Simulation summary

Ge₂Se₃S (P1)
functional: PBE
density ρ: 3.469 g/cm³
⟨dNN⟩: 2.326 Å
cell parameter a: 7.095 Å
cell length b: 7.275 Å
unit-cell parameter c: 12.71 Å
mean bond length at the Se site for 2-fold coordination: 2.398 Å

CsBi₂ (Fd3̄m), Mg_Bi, 1 of 16 replaced
functional: LDA
remark: doubtful: it includes the strain energy of another functional's geometry
substitution energy: 0.24 eV

SnPt2Se6 (C2/m), sheet, 1 layer
functional: LDA
VBM depth below vacuum: 5.63 eV

TiGeO₄ (100) (Cmmm), 9.6 Å thick film
functional: PBEsol
conduction band minimum below the vacuum level: 6.41 eV

Tl₆NbAsSe₈ (P4̄3m)
functional: LAK
direction-averaged hole mass mh (harmonic mean): 1.143 mₑ

AgCuIn₄ (I422), Ag_Cu⁰, calculated in a cell of 24 atoms
functional: r²SCAN
DOS within ~0.4 eV of EF: 0.350 states/eV per atom

zinc-blende CuBr (110), 4.0 Å thick film
functional: PBEsol
VBM depth below vacuum: 4.66 eV

AlN (110) (F4̄3m), 9.3 Å thick film
functional: HSE06@PBE
calculated minimum vertical band gap: 4.194 eV
measured: AlN (F-43m): smallest direct gap 5.93 eV (film, spectroscopic ellipsometry)